DFT results

r2SCAN+rVV10 gives CrMoP2 (space group P-6m2) (4 + 4 superlattice) a density of states within about 0.4 eV of the Fermi level of 0.491 states/eV per atom.
MACE-MPA-0 (machine-learned potential) gives Ca₄CdPb₂ (space group R3̄m) a formation energy of -0.49 eV/atom.
PET-MAD-S 1.6 (machine-learned potential) gives ScAgCuIn (space group F4̄3m) a volume of 17.7 Å³/atom.
rev-vdW-DF2 gives SnTeSe (space group P-3m1) (2 + 2 superlattice) a density of 6.450 g/cm³, a mean distance to the nearest neighbour of 2.909 Å, a lattice constant a of 4.156 Å, a lattice constant c of 11.20 Å, a mean distance from Se to its 3 nearest neighbours of 2.849 Å and a mean distance from Te to its 3 nearest neighbours of 3.029 Å.
rSCAN gives Mg2YGe2 (space group I4/mmm) a density of states within about 0.4 eV of the Fermi level of 0.387 states/eV per atom.
PBEsol gives HfTaCr4 (space group F-43m) a volume of 13.9 Å³/atom.
r2SCAN predicts that InAu₃Sb (space group Pmmn) has a density of states within about 0.4 eV of the Fermi level of 0.373 states/eV per atom.
HSE06 gives Pb₃SnS₂Te₂ (space group Cm) a median energy of the optical transitions of 2.825 eV.
LDA gives a two-dimensional structure of silicon monophosphide (parallel bilayer, P-on-P stacking) an ionization potential of 5.88 eV.
r2SCAN gives Ca₂La₂Zn₂Al (space group R3̄m) (2:2 superlattice) a volume of 28.6 Å³/atom.
PBEsol+DMFT gives MnAl2Ga (space group P63/mmc) a largest lasting moment of a d shell in the paramagnet of 1.114 μB, a largest instantaneous moment of a d shell of 2.156 μB and a mass enhancement of the quasiparticles of 1.993.
r2SCAN gives Ag₂BiSb (space group Pmma) (1:1 superlattice) a computed band gap of 0.00 eV.
r2SCAN-L gives HfV2P (space group Cmcm) a density of states within about 0.4 eV of the Fermi level of 0.559 states/eV per atom.
MACE-MPA-0 (machine-learned potential) predicts that ordered Mo₀.₅W₀.₅Pt₂Pd₂ (space group P2₁/m) (2:2 superlattice) has a formation energy of -0.21 eV/atom.
r2SCAN gives Zr2FeZn (space group P4/mmm) a computed band gap of 0.00 eV.
LDA predicts that MgRu₂CoC (space group P4/mmm) has a formation energy of 0.01 eV/atom.
r2SCAN predicts that GdCuSi (space group P6₃/mmc) has a volume of 19.1 Å³/atom.
HSE06 predicts that PdCuTe2Se2 (space group P2) (4 + 4 superlattice) has a formation energy of -0.18 eV/atom.
TASK predicts that Cu2ScAlO4 (space group R-3m) (1 + 1 superlattice) has a computed band gap of 2.72 eV.
LDA gives ordered Hf₀.₅Ti₀.₅Pd₃ (space group P4/mmm) (1:1 superlattice) a computed band gap of 0.00 eV.
r2SCAN predicts that AlGaTeSSe (space group Pc) (2:2 superlattice) has a hole mass (harmonic mean over directions) of 0.578 m_e.
r2SCAN gives ordered ZrIn₀.₅Al₀.₅ (space group Cmmm) a volume of 20.7 Å³/atom.
PET-OMat-S (machine-learned potential) predicts that CaCoAuSiGe (space group Imm2) (1:1 superlattice) has a shear modulus (Hill average) of 39.96 GPa, a Young's modulus (Hill average) of 103.7 GPa, a highest zone-centre vibration of the computed cell of 347.7 cm⁻¹, a Poisson's ratio (Hill average) of 0.298, a longitudinal speed of sound in a polycrystal of 4.344 km/s and a transverse speed of sound in a polycrystal of 2.330 km/s.
GLLB-SC predicts that TiGeO₄ (space group P2₁) (2:2 superlattice) has a computed band gap of 6.61 eV.
r2SCAN predicts that a two-dimensional structure of LaFI₂ has an electron affinity of 3.65 eV.
PBEsol+SOC gives hcp nickel (space group P6₃/mmc) a computed band gap of 0.00 eV. In experiments on Ni (Fm-3m), the band gap is 0 eV (a metal, no gap).
BLYP gives ordered Hf₀.₅Ti₀.₅Nb₂ (space group Amm2) (1:1 superlattice) a density of states within about 0.4 eV of the Fermi level of 1.431 states/eV per atom.
r2SCAN+rVV10 predicts that SnZnSSe (space group P3m1) has a lattice constant a of 3.858 Å, a lattice constant c of 15.88 Å, a density of 4.788 g/cm³, a mean distance to the nearest neighbour of 2.482 Å and a mean distance from S to its 3 nearest neighbours of 2.267 Å.
PBEsol predicts that Ta₂NbMo₃ (space group R3̄m) has a density of states within about 0.4 eV of the Fermi level of 0.805 states/eV per atom.
r2SCAN predicts that AuCuAgS2 (space group Pmmn) (2 + 2 superlattice) (remark: doubtful: this method may have relaxed the cell to another structure than the given one) has a density of states within about 0.4 eV of the Fermi level of 0.212 states/eV per atom.
BEEF-vdW predicts that MnCoFe₂Al₈ (space group P4/mmm) (1:1 superlattice) has a magnetic moment of 0.13 μB/atom.
PET-OMat-S (machine-learned potential) gives Nb₄P₂BN (space group P3̄m1) (1:1 superlattice) a bulk modulus of 200 GPa.